{"formula": "CsBrF2", "sg": "Pnnm, orthorhombic", "case": "at p = 2 GPa", "xc": "PBEsol", "lowest q = 0 optical phonon frequency ν_opt (minus sign if imaginary) [cm⁻¹]": 11.56, "one-third of the trace of the high-frequency dielectric tensor": 2.659, "n_avg (long-wavelength limit, mean over directions)": 1.631}
{"formula": "Bi4Se4IBr2Cl", "sg": "Cm", "xc": "optPBE-vdW", "formation energy per atom [eV atom⁻¹]": -0.69}
{"formula": "In3GaN2As2", "sg": "Amm2", "xc": "HSE06", "transverse acoustic velocity v_T in polycrystalline form [km/s]": 2.511, "θ_D from the mean sound velocity [K]": 308.1}
{"formula": "HfSnO4", "sg": "I41/amd, tetragonal", "xc": "HSE06", "lowest q = 0 optical phonon frequency ν_opt (minus sign if imaginary) [cm⁻¹]": 82.78}
{"formula": "Hg4LaCd", "sg": "P4/mmm, tetragonal", "case": "with the lattice vectors of Mg4LaCd", "xc": "PET-OMAD-S (machine-learned potential)", "lowest q = 0 optical phonon frequency ν_opt (minus sign if imaginary) [cm⁻¹]": 30.63}
{"formula": "Ta4W", "sg": "R-3m, rhombohedral", "xc": "HSE03", "remark": "without LO-TO splitting", "maximum zone-center phonon frequency (no LO-TO splitting) [cm⁻¹]": 175}
{"formula": "GdVO4", "sg": "P4/nbm", "case": "-3% uniaxial strain along [110]", "xc": "MACE-MPA-0+D3(BJ) (machine-learned potential)", "lowest q = 0 optical phonon frequency ν_opt (minus sign if imaginary) [cm⁻¹]": 48.61}
{"formula": "As3PTe6", "sg": "Pm, monoclinic", "xc": "LDA", "remark": "doubtful: the gap is so narrow that the bands may be crossed or inverted", "computed band-gap energy [eV]": 0.07}
{"formula": "W3VN4", "sg": "Pm, monoclinic", "xc": "PET-MAD-S 1.6 (machine-learned potential)", "formation energy per atom [eV atom⁻¹]": -0.46}
{"formula": "PbSnSeS", "sg": "Pmm2, orthorhombic", "case": "biaxially strained by +2% in the (100) plane", "xc": "PBEsol", "lowest q = 0 optical phonon frequency ν_opt (minus sign if imaginary) [cm⁻¹]": -103.4}
{"formula": "Pd2AuZn3", "sg": "P4/mmm, tetragonal", "xc": "rSCAN", "remark": "doubtful: it relaxed to a cell whose proportions differ from the given one's by over 8%", "density of electronic states g(E) within roughly 0.2 eV on either side of the Fermi level [states/eV per atom]": 0.302}
{"formula": "TiNbO4", "sg": "I-4m2", "xc": "PBEsol", "density of electronic states g(E) within roughly 0.2 eV on either side of the Fermi level [states/eV per atom]": 0.613, "spin polarization near the Fermi level [%]": 53.56, "maximum spin magnetic moment on a single atom [μB]": 0.338}
{"formula": "Na2GeN2", "sg": "I4/mmm, tetragonal", "case": "biaxially strained by +1.5% in the (100) plane", "xc": "SOGGA", "computed band-gap energy [eV]": 0.30}
{"formula": "Co3NiCu2Sn2", "sg": "Fmmm, orthorhombic", "xc": "PBEsol", "net magnetization [μ_B/atom]": 0.16}
{"formula": "Cs2BiOF5", "sg": "I4mm, tetragonal", "xc": "PBEsol", "computed lowest direct bandgap [eV]": 1.852}
{"formula": "VSi2", "sg": "Fddd, orthorhombic", "case": "biaxially strained by -1.5% in the (100) plane", "xc": "PBEsol", "mean atomic volume [Å3/atom]": 12.1, "measured": "unstrained VSi2 (P6422): volume = 12.82 Å³/atom (diffraction)"}
{"formula": "2H-TaS2", "case": "[1-100] axis strained uniaxially by +1.5%", "xc": "rVV10", "density of electronic states g(E) within roughly 0.2 eV on either side of the Fermi level [states/eV per atom]": 0.840, "elastic strain energy [meV/atom]": 2.248, "uniaxial stress (tension positive) [GPa]": 2.440}
{"formula": "HfW2Si6", "sg": "C222", "xc": "PBEsol", "B_0 [GPa]": 199}
{"formula": "KTaF6", "sg": "R-3, rhombohedral", "xc": "LDA", "computed lowest direct bandgap [eV]": 6.560}
{"formula": "Ti4W", "sg": "I4/m", "xc": "optB88-vdW", "formation energy per atom [eV atom⁻¹]": 0.02}
{"formula": "BaSnO3", "sg": "C2/m, monoclinic", "case": "with the lattice vectors of PbSnO3", "xc": "rVV10", "computed band-gap energy [eV]": 2.02, "measured": "unstrained BaSnO3 (Pm-3m): band gap = 3.15 eV (powder, diffuse reflectance)"}
{"formula": "Hf2WIn", "sg": "P4/mmm, tetragonal", "xc": "HSE06", "mean atomic volume [Å3/atom]": 20.1}
{"formula": "Ta2PtAl3", "sg": "P3m1", "xc": "SevenNet-0 (machine-learned potential)", "remark": "doubtful: it relaxed to a cell whose proportions differ from the given one's by over 8%", "second-order elastic constant C44 [GPa]": 18.01, "Poisson's ratio ν_H in the Hill approximation": 0.468}
{"formula": "Sr2Zn3Al", "sg": "P-6m2, hexagonal", "xc": "MACE-MPA-0 (machine-learned potential)", "remark": "without LO-TO splitting", "maximum zone-center phonon frequency (no LO-TO splitting) [cm⁻¹]": 213}
{"formula": "KHCl2", "sg": "R-3m", "case": "on the lattice of TlHCl2", "xc": "PBEsol", "static dielectric constant": 8.3}
{"formula": "Hf2ZrGa3Al6", "sg": "Fmmm, orthorhombic", "case": "at p = 4 GPa", "xc": "PBEsol", "remark": "without LO-TO splitting", "maximum zone-center phonon frequency (no LO-TO splitting) [cm⁻¹]": 357}
{"formula": "FeNi4", "sg": "Immm, orthorhombic", "case": "biaxially strained by +1.5% in the (100) plane", "xc": "r²SCAN", "mean atomic volume [Å3/atom]": 11.0}
{"formula": "KHgBiBr3Cl3", "sg": "P1, triclinic", "xc": "SOGGA", "electron effective mass m* [m_e]": 0.79}
{"formula": "Sc3BC3", "sg": "P4/mmm, tetragonal", "xc": "PBEsol", "unit-cell edge length a [Å]": 3.300, "unit-cell parameter c [Å]": 7.688, "mass density [g/cc]": 3.604, "average distance from each atom to its closest neighbor [Å]": 1.891}
{"formula": "CsIF6", "sg": "R-3, rhombohedral", "xc": "r²SCAN", "mean atomic volume [Å3/atom]": 18.9}
{"formula": "B11 TiCu", "case": "biaxially strained by -3% in the (110) plane", "xc": "EAM (force field)", "remark": "without LO-TO splitting", "maximum zone-center phonon frequency (no LO-TO splitting) [cm⁻¹]": 296}
{"formula": "CuAu-type MgIn", "xc": "r²SCAN", "lowest q = 0 optical phonon frequency ν_opt (minus sign if imaginary) [cm⁻¹]": 139.2}